Simulation summary

Q: What does DD-r2SCANH give for delafossite copper(I) gallium oxide in R-3m, no. 166?
A: The calculated largest E_g near the Fermi energy is 2.861 eV and the calculated energy gap between occupied and unoccupied states is 2.861 eV.
Measurements on it find a band gap of 2.55 eV (powder, optical absorption).

Q: What does r2SCAN meta-GGA give for tetragonal Co8Cu(001) surface in I4/mmm, no. 139 (3.5-Å-thick slab)?
A: The electron work function is 4.56 eV.

Q: What does r2SCAN meta-GGA give for neutral Rh_In in trigonal Mg6RhIn2 in P31m, no. 157 (54-atom simulation cell)?
A: The N(E) within ~0.4 eV of E_F is 0.364 states/eV per atom.

Task: estimate the DFT-LDA result for P_S in a sheet of ZrS2 (zirconium disulphide) (1 in every 24 substituted).
Answer: electron work function 6.66 eV

Q: What does DFT (PBEsol) give for rhombohedral LiDySe2 in R-3m, no. 166?
A: The a-axis lattice constant is 4.009 Å and the c-axis length is 19.11 Å.

Task: estimate the HSE06 hybrid DFT result for tetragonal CaPdCuGa2(100) surface in I-4m2, no. 119 (6.4-Å-thick slab) (remark: doubtful).
Answer: N(E) within ~0.2 eV of E_F 0.364 states/eV per atom

Task: estimate the SCAN+rVV10 result for trigonal LaAlWO6 in P312, no. 149 (remark: doubtful).
Answer: m_h* (harmonic average over directions) 1.519 m_0

Task: estimate the DFT (PBEsol) result for Na_Ca in tetragonal Ca2Pt3CuGa4 in P-4m2, no. 115 (1 in every 8 substituted).
Answer: substitutional energy 1.57 eV

Q: What does r2SCAN+D3(BJ) give for Pb_Bi in triclinic BiTeSe4 in P-1, no. 2 (1 in every 6 substituted)?
A: The N(E) within ~0.4 eV of E_F is 0.436 states/eV per atom.

Task: estimate the SevenNet-l3i5 (machine-learned potential) result for orthorhombic Y2S2Se in Immm, no. 71.
Answer: isotropic shear modulus μ (Hill approximation) 23.66 GPa, polycrystalline Young's modulus (Hill) 61.16 GPa, ν_VRH 0.293, polycrystalline P-wave velocity 4.604 km/s, polycrystalline transverse sound velocity 2.493 km/s and Debye temperature from elastic constants 272.8 K

Q: What does DFT-LDA give for rhombohedral Sc4Pt2AuAg(11-20) surface in R-3m, no. 166 (7.0-Å-thick slab)?
A: The electron work function is 3.38 eV.

Task: estimate the r2SCAN+rVV10 result for orthorhombic VWMoGe6 in Fmm2, no. 42.
Answer: N(E) within ~0.2 eV of E_F 0.367 states/eV per atom

Task: estimate the HSE06 hybrid DFT result for As_S (site 2 of 3) in a sheet of WMoS3Se (8.33% As doping).
Answer: calculated largest E_g near the Fermi energy 1.839 eV and calculated energy gap between occupied and unoccupied states 0.000 eV

Task: estimate the HSE06 hybrid DFT result for Cr_Ag in chalcopyrite silver aluminum diselenide in I-42d, no. 122 (1 in every 10 substituted).
Answer: calculated energy gap between occupied and unoccupied states 1.020 eV, net spin magnetisation per cell 5 Bohr magnetons and highest spin moment of any atom 4.244 Bohr magnetons

Q: What does DD-r2SCANH give for As_S (2-fold site) in stibnite antimony(III) sulfide (1 in every 24 substituted)?
A: The calculated largest E_g near the Fermi energy is 0.947 eV, the calculated energy gap between occupied and unoccupied states is 0.947 eV, the net spin magnetisation per cell is 1 Bohr magnetons and the highest spin moment of any atom is 0.479 Bohr magnetons.
Experimentally, undoped Sb2S3 (antimonite, Pnma) has a band gap of 1.7 eV.

Q: What does HSE06 hybrid DFT give for C_B in cubic CaB12Sn in Fm-3m, no. 225 (1 in every 48 substituted)?
A: The substitutional energy is 1.02 eV.

Q: What does DFT (PBEsol) give for a (010) film of Fe2Zr3Si4 (about 8 Å thick (on the ordered crystal's own axes), with Co for the outermost Fe)?
A: The electron work function is 4.45 eV.

Task: estimate the DFT (PBEsol) result for cubic V14PdIr in Pm-3m, no. 221.
Answer: bulk modulus 218 GPa

Q: What does r2SCAN+SOC give for tetragonal ScZrAl(110) surface in I4mm, no. 107 (11.1-Å-thick slab)?
A: The electron work function is 3.62 eV.

Task: estimate the PET-MAD-S 1.6+D3(BJ) (machine-learned potential) result for S_Te (next to 1 Cd, 2 Hg and 1 Mg) in monoclinic MgCd2HgTe4 in Pm, no. 6 (1 in every 16 substituted).
Answer: substitutional energy -0.35 eV

Task: estimate the HSE06+BSE result for rhombohedral BaSnF6 (barium hexafluorostannate) in R-3m, no. 166.
Answer: exciton binding energy (lowest direct state) 2.114 eV, lowest dipole-allowed exciton energy 6.077 eV, onset energy of strong light absorption (abs. coeff. 10/μm) 5.900 eV, optical reflectance for 589 nm light 4.939 % and real refractive index (589 nm) 1.571

Q: What does HSE12s give for tetragonal Sc4Ge2O in I4/mmm, no. 139?
A: The N(E) within ~0.4 eV of E_F is 0.641 states/eV per atom.

Q: What does DFT-LDA give for orthorhombic Sr2Cu3S2O3 in Imm2, no. 44?
A: The ΔE_f is -1.43 eV/atom.

Q: What does DFT-LDA give for neutral H_i in rhombohedral CdZnIn4O8 in R3m, no. 160 (28-atom supercell, referenced to the pure elements) (remark: doubtful: it includes the strain energy of another functional's geometry)?
A: The ΔE_f is -0.60 eV.

Q: What does HSE06+D3 give for a sheet of Sn2S3Se in P-1 (1 layer)?
A: The cleavage energy E_cl is 0.20 J m-2.

Task: estimate the r2SCAN meta-GGA result for orthorhombic Hf3GaN in Cmcm, no. 63.
Answer: V/N 16.3 Å3/atom

Task: estimate the HSE12s+SOC result for the (101) surface of La2SbO2 in I4/mmm (11.5 Å film) (remark: doubtful: it includes the strain energy of another functional's geometry).
Answer: surface energy 0.68 J m-2

Q: What does r2SCAN meta-GGA give for Ca_Sc (site 2 of 2) in tetragonal Sc2InAlN4 in P4mm, no. 99 (1 in every 8 substituted)?
A: The a-axis lattice constant is 3.192 Å, the c-axis length is 8.811 Å, the mean distance between the dopant and its 6 nearest neighbours is 2.375 Å and the change in average atomic volume is 1.437 %.

Task: estimate the DFT (PBEsol) result for orthorhombic Ti5NbZn6(001) surface in Immm, no. 71 (17.8-Å-thick slab).
Answer: surface energy 1.87 J m-2

Q: What does DFT (PBEsol) give for the (0001) surface of Ta2W5 in R-3m (19.3 Å film)?
A: The electron work function is 4.27 eV.

Q: What does DFT (PBEsol) give for neutral V_Au (next to 6 Au and 8 Sc) in rhombohedral Sc4Au3Ge in R-3m, no. 166 (32-atom simulation cell)?
A: The N(E) within ~0.4 eV of E_F is 0.909 states/eV per atom.

Task: estimate the r2SCANh result for P_N (site 4 of 4) in monoclinic ZnAl4GeN6 in Cm, no. 8 (1 in every 18 substituted).
Answer: calculated largest E_g near the Fermi energy 3.385 eV and calculated energy gap between occupied and unoccupied states 3.385 eV